DFT results

At the r2SCAN+U level, trigonal F9MnRb3Zn2 (P-3m1, #164) shows an average volume per atom of 14.3 Å^3/atom.

According to r2SCAN meta-GGA, BiAlO3 (C2/c) has an average volume per atom of 11.0 Å^3/atom.

At the r2SCAN meta-GGA level, Li2Np2VS6 (C2/m) shows an average volume per atom of 21.3 Å^3/atom.

At the r2SCAN meta-GGA level, orthorhombic Cu2In3Sr (Cmcm, #63) shows an average volume per atom of 22.3 Å^3/atom.

According to r2SCAN meta-GGA, hexagonal Ni2ZnZr (P6_3/mmc, #194) has an average volume per atom of 14.3 Å^3/atom.

At the r2SCAN+rVV10 level, orthorhombic CaCuScTe3 (Cmcm, #63) shows an average volume per atom of 26.2 Å^3/atom.

According to r2SCAN meta-GGA, rhombohedral Fr3O8Ru2 (R-3m, #166) has an average volume per atom of 22.3 Å^3/atom.

According to r2SCAN meta-GGA, tetragonal CaIrSn3 (I4mm, #107) has an average volume per atom of 25.1 Å^3/atom.

According to r2SCAN meta-GGA, hexagonal B2BaLaPt8 (P6/mmm, #191) has an average volume per atom of 17.1 Å^3/atom.

At the r2SCAN meta-GGA level, orthorhombic Ca2Mg5Pt3 (Cmc2_1, #36) shows an average volume per atom of 21.0 Å^3/atom.

According to r2SCAN meta-GGA, Er3Co2Ge4 (C2/m) has an average volume per atom of 18.2 Å^3/atom.

According to r2SCAN meta-GGA, La2Cu15Zn2 (R-3m) has an average volume per atom of 14.2 Å^3/atom.

At the r2SCAN meta-GGA level, orthorhombic CsLiO3Th (Cmcm, #63) shows an average volume per atom of 18.6 Å^3/atom.

According to r2SCAN+rVV10, C6H6BFO2 (P21/c) has an average volume per atom of 9.1 Å^3/atom. Measurements on it find a volume of 9.74 Å³/atom (100 K, diffraction).

According to r2SCAN meta-GGA, hexagonal Si5Yb3 (P-62m, #189) has an average volume per atom of 19.8 Å^3/atom.

At the r2SCAN+U level, monoclinic Fe6O34Ru3Sr18 (C2/m, #12) shows an average volume per atom of 14.1 Å^3/atom.

At the r2SCAN+U level, triclinic Cl8Fr3Pu2 (P-1, #2) shows an average volume per atom of 40.3 Å^3/atom.

At the r2SCAN meta-GGA level, rhombohedral Mn3RuS6 (R-3, #148) shows an average volume per atom of 17.2 Å^3/atom.

At the r2SCAN+rVV10 level, BaHoAuTe3 (Cmcm) shows an average volume per atom of 31.3 Å^3/atom.

According to r2SCAN+rVV10, Y2SeBr2 (R-3m) has an average volume per atom of 27.5 Å^3/atom.

According to r2SCAN meta-GGA, orthorhombic Au5Ba2Pd5 (Pmmm, #47) has an average volume per atom of 20.8 Å^3/atom.

According to r2SCAN meta-GGA, tetragonal InLa2P3Pd4 (P-4m2, #115) has an average volume per atom of 19.0 Å^3/atom.

According to r2SCAN+rVV10, monoclinic Ag2AuFrS2 (C2/m, #12) has an average volume per atom of 29.1 Å^3/atom.

According to r2SCAN meta-GGA, cubic AcO12Pa3Rb4 (Im-3m, #229) has an average volume per atom of 17.8 Å^3/atom.

At the r2SCAN+rVV10 level, triclinic C16H12BrClO2S (P-1, #2) shows an average volume per atom of 11.1 Å^3/atom.

According to r2SCAN+U, monoclinic Fe2GaO4 (C2/c, #15) has an average volume per atom of 10.6 Å^3/atom.

At the r2SCAN meta-GGA level, orthorhombic N3Nb2 (Pnma, #62) shows an average volume per atom of 10.0 Å^3/atom.

According to r2SCAN meta-GGA, rhombohedral Ba4O12Ru3Ta (R-3m, #166) has an average volume per atom of 13.8 Å^3/atom.

According to r2SCAN meta-GGA, monoclinic Ti2W (P2_1/m, #11) has an average volume per atom of 16.5 Å^3/atom.

At the r2SCAN meta-GGA level, NdFe2Si2 (I4/mmm) shows an average volume per atom of 16.5 Å^3/atom.

According to r2SCAN meta-GGA, hexagonal PSi2Ti6 (P-62m, #189) has an average volume per atom of 15.3 Å^3/atom.

According to r2SCAN+rVV10, orthorhombic BaInNaS3 (Cmcm, #63) has an average volume per atom of 25.4 Å^3/atom.